Benchmark for Na2Tl (C2221)

Volume
- experiment: 30.14 Å³/atom (diffraction)
- calculated, r²SCAN: 29.71 Å³/atom